Computed values

Ta8Ni (I4/mmm), (110) surface, 6.7 Å film by DFT-PBEsol => surface energy 2.8 J/m2
ZrMoSe4 (Cm), sheet, 1 layer by DFT-r2SCAN => calculated band gap 0.4 eV
NiF3 (R-3), (11-20) facet, 7.2 Å slab by DFT-r2SCAN (remark: doubtful: the cells may be in different spin or electronic states, so their differences needn't come from the stated change) => surface energy 0.8 J/m2
PbHfO3 (P21/m), Sb substituting for Pb, 12.5% Sb by DFT-r2SCAN (remark: doubtful) => net spin moment of the cell 0.333 μB, largest spin moment on one atom 0.013 μB
CuGaSTe (Cc), (0 1 0) facet, 12.0 Å slab by DFT-HSE06 => calculated band gap 2.3 eV
AuAlSeS (Cm) by DFT-HSE06 => calculated band gap 2.2 eV
CuAlTe2 (I-42d) by HISS => calculated widest gap near the Fermi level 2.667 eV, calculated gap between filled and empty levels 2.667 eV; vs measured: band gap = 2.18 eV (single crystal, 80 K, absorption edge from transmission and reflection)
Ga3Al2N2P3 (I-4m2), (100) surface, 3.6 Å film by DFT-r2SCAN => mean distance to the nearest neighbour 2.021 Å, distance between the film's outermost nuclei 7.518 Å, shortest distance between two atoms 1.799 Å
Cs2RbScF6 (Fm-3m) by DFT-r2SCAN (remark: doubtful: the cell and its end members may not have kept one structure) => energy of mixing from Cs3ScF6 and Rb3ScF6 in the Fm-3m structure -40.40 meV/atom
V3Ru4Zn (R-3m), (11-20) facet, 8.4 Å slab by DFT-HSE06 => density of states within about 0.2 eV of the Fermi level 0.455 states/eV per atom
D03 Fe3Ge, In atom occupying a Fe lattice site (next to 4 Fe and 4 Ge), 4.17% In substitution by DFT-r2SCAN => density of states within about 0.4 eV of the Fermi level 0.608 states/eV per atom, spin polarisation near the Fermi level -37.32 %, net spin moment of the cell 52.85 μB, largest spin moment on one atom 2.706 μB
Ru2RhCoAl4 (R3m), Fe atom occupying a Ru lattice site (8-fold site), 1 in every 8 substituted by SevenNet-l3i5 (machine-learned potential) => substitution energy 0.8 eV